{"compound": "InLiTe", "space_group": "Pnma", "method": "HSE06@PBE", "computed smallest direct gap [eV]": 1.286}
{"compound": "NiPt₂", "space_group": "Fm3̄m", "method": "MACE-MPA-0 (machine-learned potential)", "bulk modulus [GPa]": 176}
{"compound": "EuO", "space_group": "R3m", "method": "DFT (PBEsol)", "remark": "not the ground state", "density [g/cm³]": 7.142, "mean distance to the nearest neighbour [Å]": 2.329, "lattice constant a [Å]": 3.800, "lattice constant c [Å]": 9.371, "mean distance from the Eu site to its 4 nearest neighbours [Å]": 2.332, "measured": "EuO (Fm-3m): density 8.21 g/cm³"}
{"compound": "Zr₂N₂O", "space_group": "I4/mmm", "method": "SevenNet-0 (machine-learned potential)", "shear modulus (Hill average) [GPa]": 27.45, "Young's modulus (Hill average) [GPa]": 77.01, "highest zone-centre vibration of the computed cell [cm⁻¹]": 755.2, "Poisson's ratio (Hill average)": 0.403, "longitudinal speed of sound in a polycrystal [km/s]": 6.396, "transverse speed of sound in a polycrystal [km/s]": 2.583}
{"compound": "RuPt₂", "space_group": "Immm", "method": "PET-OMat-S (machine-learned potential)", "volume [Å³ per atom]": 14.9}
{"compound": "wurtzite AlN", "space_group": "P63mc", "system": "-0.8% uniaxial strain along [0001]", "method": "r2SCAN meta-GGA", "volume [Å³ per atom]": 10.3, "measured": "unstrained AlN (P63mc): volume 10.43 Å³/atom (diffraction)"}
{"compound": "InScGaAlSe₆", "space_group": "R3", "method": "DFT (PBEsol)", "computed band gap [eV]": 0.92}
{"compound": "CaMn2Pb2", "space_group": "I4/mmm", "system": "spins ferromagnetic", "method": "LDA (VWN)", "computed band gap [eV]": 0.00}
{"compound": "fcc Cu", "method": "r2SCAN meta-GGA", "volume [Å³ per atom]": 11.5, "measured": "volume 11.79 Å³/atom (293 K, diffraction)"}
{"compound": "PbSiC₂", "space_group": "P6̄m2", "method": "rev-vdW-DF2", "energy of formation [eV per atom]": 1.56}
{"compound": "Li₂Au", "space_group": "R3m", "method": "rev-vdW-DF2", "volume [Å³ per atom]": 16.9}
{"compound": "CdHgPBr", "space_group": "Pmm2", "system": "at 2 GPa", "method": "DFT (PBEsol)", "volume [Å³ per atom]": 27.7}
{"compound": "Ga₂AlB₂N₅", "space_group": "Imm2", "method": "DFT-LDA", "remark": "doubtful: it includes the strain energy of another functional's geometry", "energy of formation [eV per atom]": -1.03}
{"compound": "MgCd₂Te₃", "space_group": "P3m1", "method": "WC", "mean electron mass [electron masses]": 0.09}
{"compound": "TiMoN₂", "space_group": "P6̄", "system": "-0.8% biaxial strain in the (0001) plane", "method": "r2SCAN meta-GGA", "volume [Å³ per atom]": 10.4}
{"compound": "t-ZrO₂", "method": "PBEsol+U", "volume [Å³ per atom]": 11.1, "measured": "volume 11.16 Å³/atom (diffraction)"}